Calculated properties

r2SCANh run on BiAgP2S6 (#2) finished: formation energy from the elements = -0.35 eV per atom
r2SCAN+D4 run on Cr5Ge3 (#140) finished: formation energy from the elements = -0.06 eV per atom
r2SCAN+D4 run on Mn15Si26 (I-42d) finished: formation energy from the elements = -0.29 eV per atom
revTPSS run on hematite (Fe2O3) finished: formation energy from the elements = -1.29 eV per atom [experiment: formation enthalpy -825.5 kJ/mol (298 K)]
r2SCAN, corrected for spin-orbit coupling run on Os4EuSb12 (#204) finished: formation energy from the elements = -0.20 eV per atom
optB88-vdW run on trigonal Bi2Mg3 finished: formation energy from the elements = -0.28 eV per atom [experiment: formation enthalpy -36.5 kcal/mol]
DFT-LDA run on rynersonite (Ta2CaO6) finished: formation energy from the elements = -3.36 eV per atom
r2SCAN+D3 run on W3Al2O12 (#60) (remark: D3 may have made this false) finished: formation energy from the elements = -2.59 eV per atom
RPBE run on FeHoO3 perovskite finished: formation energy from the elements = -2.28 eV per atom [experiment: formation enthalpy -1389 kJ/mol, or -2.879 eV/atom (compiled experimental thermochemistry)]
BLYP run on Ta2Ba3Se9 (#14) (remark: it relaxed far from the starting structure) finished: formation energy from the elements = -1.36 eV per atom
optB88-vdW run on Be4B (P4/nmm) finished: formation energy from the elements = -0.05 eV per atom [experiment: formation enthalpy -18.8 kcal/mol, or -0.163 eV/atom (298 K)]
B3LYP run on scheelite YLiF4 finished: formation energy from the elements = -4.11 eV per atom
PBE+D3 run on Mg3SrSiN4 (#88) finished: formation energy from the elements = -1.10 eV per atom
SCAN run on monoclinic WZnO4 finished: formation energy from the elements = -2.12 eV per atom [experiment: formation enthalpy -293 kcal/mol (298 K)]
vdW-DF-cx run on Tl2O (#166) finished: formation energy from the elements = -0.60 eV per atom [experiment: formation enthalpy -178.7 kJ/mol (298 K)]
PBE0 run on MnCsBr3 (#194) finished: formation energy from the elements = -1.64 eV per atom
HSE06 hybrid DFT run on Hg2SO4 (P2/c) finished: formation energy from the elements = -1.02 eV per atom [experiment: formation enthalpy -743.1 kJ/mol (monoclinic, 298 K)]
revPBE run on 6H-B NiBa3Sb2O9 finished: formation energy from the elements = -1.78 eV per atom
vdW-DF2 run on ZnTm (#221) finished: formation energy from the elements = -0.36 eV per atom
revPBE+D3 run on α-Sr3P2O8 finished: formation energy from the elements = -2.92 eV per atom [experiment: formation enthalpy -985.4 kcal/mol (298 K)]
r2SCAN+D4 run on CuBaB2O5 (#5) finished: formation energy from the elements = -2.42 eV per atom
HSEsol run on Heusler InTiNi2 finished: formation energy from the elements = -0.42 eV per atom [experiment: formation enthalpy -114 kJ/mol (by high-temperature direct reaction calorimetry)]
BEEF-vdW run on Ba3GeS5 (Pnma) finished: formation energy from the elements = -1.70 eV per atom
optB88-vdW run on CrCs2O4 (#62) finished: formation energy from the elements = -2.29 eV per atom [experiment: formation enthalpy -341.45 kcal/mol (298.15 K, solution calorimetry)]